Mg1 Sb2 Te4 in R-3m, temperature: 900, bands: hse06
functional: Boltzmann transport at a constant relaxation time (r2SCAN's bands fitted to HSE06's, with spin-orbit coupling)
Seebeck coefficient S at 900 K and zero doping: -81 μV K⁻¹

zinc-blende aluminum arsenide
functional: PBEsol, with the gap widened to HSE06's
high-frequency dielectric constant with the band gap corrected to the HSE06 value: 8.4
static relative permittivity εr with the bandgap opened to match HSE06: 10.3

ScNi in Pm-3m
functional: r2SCAN, for the best-conducting or the mean polarisation
remark: above a zero of ε1 at 2.03 eV that is too damped to count
energy of the first plasmon for the polarisation of highest conductivity or averaged over polarisations: 13.35 eV

monoclinic rubidium molybdate
functional: the Bethe-Salpeter equation for an X-ray absorption spectrum (on r2SCAN's bands)
remark: at one of O's 3 sites
O K-edge XANES first-peak cross section (BSE): 3.01 Mb

Co2Mn3O8 in Pmn21
functional: r²SCAN
calculated Eg: 0.86 eV

Mn2 O7 Tl2 in Fd-3m
functional: r²SCAN
remark: the magnetic order is undecided
largest atomic magnetic moment: 2.56 μ_B
μ_0M_s: 0.57 T
E(lowest non-FM order) − E(FM): 5 meV per magnetic atom
measured: ordered moment = 2.5 μB (polycrystal, for Mn, 50 K, neutron powder diffraction), saturation magnetisation = 0.4 T

GdInO3 in P63cm
functional: Boltzmann equation in the hybrid HSE06
remark: without scattering by spins
κL,max/κL,min at room temperature (HSE06, BTE): 1.12
lowest principal lattice thermal conductivity (LTC) at room temperature from an HSE06 phonon BTE calculation: 10.79 W/(m K)
directionally averaged HSE06 κL at room temperature: 11.2 W/(m K)

Bi2 Co1 Y6 in Imm2, (010) surface
functional: r2SCAN+rVV10
E_vac − EF: 3.22 eV

Pb1 Te4 Y5 in I4/m
functional: r²SCAN
ρ_calc: 6.48 g/cm3
decomposition energy (negative if stable): 8 meV/atom
E_coh per atom: 4.68 eV atom⁻¹
electronic DOS g(EF): 0.44 per eV per atom

R-phase bismuth ferrite
functional: HSE06, of the electrons alone, at long wavelengths
index of refraction (n): 2.478
optical birefringence: 0.128
measured: size of the birefringence = 0.34 (at 550 nm, optically negative, 297 K, retardation measured on an oblique cut); BiFeO3 (rhombohedral perovskite, R3c): refractive index = 2.6 (at 445 nm, 298 K, approximate peak value, sol-gel film on Si, trace Bi2Fe4O9, spectroscopic ellipsometry)

Ba3 O9 Y4 in R32
functional: r²SCAN
ρ_calc: 5.55 g/cm3
decomposition energy (negative if stable): 24 meV/atom
E_coh per atom: 6.47 eV atom⁻¹

Cd1 La2 O4 in Fd-3m
functional: phonons at Γ and the response to a field (r2SCAN)
low-frequency dielectric constant used as input to AMSET: 20.4
effective polar optical phonon energy ħω_po: 58 meV